DFT results

When Au2Co3Mn2NNi (space group Fmm2, No. 42) is calculated with GGA-PBEsol, the volume is 11.6 Å³ per atom.
We ran HSE06+D3 on CH3N3O2Se (space group P-1) (+1.6% biaxial strain in the (010) plane) and found that its lattice constant a is 5.903 Å, its lattice constant b is 6.012 Å, its lattice constant c is 7.968 Å, its density is 2.272 g/cm³, its mean distance to the nearest neighbour is 1.267 Å and its shortest distance from C to its first shell of neighbours is 1.087 Å.
When Ag3P11 (space group Cm) is calculated with HSE06, the calculated smallest direct gap is 1.903 eV.
When hafnium zirconium selenide (HfZr3Se8) (space group P-4m2, No. 115) is calculated with r²SCAN, the density is 6.246 g/cm³, the mean distance to the nearest neighbour is 2.671 Å, the lattice constant a is 4.623 Å, the lattice constant c is 13.48 Å and the mean distance from the Se site to its 2 nearest neighbours is 2.671 Å.
When platinum zirconium oxide (Pt2Zr2O) (space group P4/mmm, No. 123) is calculated with r²SCAN, the formation energy is -1.28 eV per atom.
When beryllium mercury zinc sulfide (BeHgZnS3) (space group Imm2, No. 44) is calculated with GGA-PBEsol, the formation energy is -0.64 eV per atom.
We ran r²SCAN on aluminum palladium telluride (AlPd6Te) (space group P4/mmm, No. 123) and found that its volume is 15.6 Å³ per atom.
When C4SiTa2V (space group P3m1, No. 156) (on the lattice of Ta2NbSiC4) is calculated with WC, the density of states within about 0.2 eV of the Fermi level is 0.582 states/eV per atom.
We ran GGA-PBEsol on scandium indium hafnium selenide (Sc3In3HfSe8) (space group R-3m, No. 166) and found that its shear modulus (Hill average) is 27.89 GPa, its Young's modulus (Hill average) is 67.55 GPa, its elastic constant C11 is 84.44 GPa, its elastic constant C12 is 20.15 GPa, its elastic constant C13 is 19.26 GPa and its elastic constant C33 is 66.79 GPa.
We ran HSE06 on BeCaO2 (space group I-42d) (+1.5% biaxial strain in the (001) plane) and found that its calculated band gap is 6.56 eV.
We ran GGA-PBEsol on Co2AlSn (space group I4/mmm) and found that its density of states within about 0.4 eV of the Fermi level is 0.514 states/eV per atom, its spin polarisation near the Fermi level is 0.13 %, its largest spin moment on one atom is 0.650 μB and its energy relative to the P4/mmm order with 67% unlike pairs is -11.81 meV/atom.
When C9H3Cl2NO2S (C2/c) is measured, a = 18.03 Å (single crystal, 120 K, single-crystal X-ray diffraction, on the paper's own axes). We ran HSE06+D3 on C9H3Cl2NO2S (space group C2/c, No. 15) and found that its lattice constant a is 18.23 Å, its lattice constant b is 5.825 Å, its lattice constant c is 19.31 Å, its density is 1.776 g/cm³, its mean distance to the nearest neighbour is 1.318 Å and its β of the conventional cell is 108.5 °.
When barium yttrium cobalt phosphide (BaYCo4P4) (space group P4/mmm, No. 123) (at 3 GPa) is calculated with r2SCAN+rVV10, the density of states within about 0.2 eV of the Fermi level is 0.714 states/eV per atom.
We ran EAM (force field) on Co2PtCu2 intermetallic (space group R-3m, No. 166) and found that its lowest optical phonon at the zone centre (negative if imaginary) is 55.40 cm⁻¹.
We ran BEEF-vdW on Co7Ni intermetallic (space group Fm-3m, No. 225) and found that its volume is 11.0 Å³ per atom.
We ran r²SCAN on AsGa2Sb (space group R3m, No. 160) and found that its density of states within about 0.2 eV of the Fermi level is 0.021 states/eV per atom.
We ran EAM (force field) on FePt6Cu (space group P4/mmm) (remark: without LO-TO splitting) and found that its highest zone-center phonon is 202 cm⁻¹.
We ran GGA-PBEsol on RhSn intermetallic (space group Pm-3m, No. 221) and found that its calculated band gap is 0.00 eV.
When calcium lanthanum iron germanide (CaLaFe4Ge4) (space group P4/mmm, No. 123) (on the lattice of CaLaRu4Ge4) is calculated with HSEsol, the density of states within about 0.2 eV of the Fermi level is 0.353 states/eV per atom.
We ran PET-OMat-S (machine-learned potential) on rhodium aluminum silicide (Rh3Al3Si) (space group R-3m, No. 166) and found that its bulk modulus is 172 GPa.
When yttrium boride (YB6) (space group Pm-3m, No. 221) is calculated with mBEEF, the volume is 9.8 Å³ per atom.
We ran r²SCAN on Fe2Ru9Pd intermetallic (space group P4/mmm, No. 123) (remark: doubtful) and found that its volume is 13.5 Å³ per atom.
We ran GGA-PBEsol on Mg6Pd2AlGa intermetallic (space group Pmm2, No. 25) (-0.5% uniaxial strain along [010]) and found that its volume is 18.9 Å³ per atom.
We ran HSE06 on strontium calcium tin oxide (Sr2CaSn3O9) (space group Pm, No. 6) (on the lattice of Sr2CaTi3O9) and found that its calculated band gap is 4.93 eV.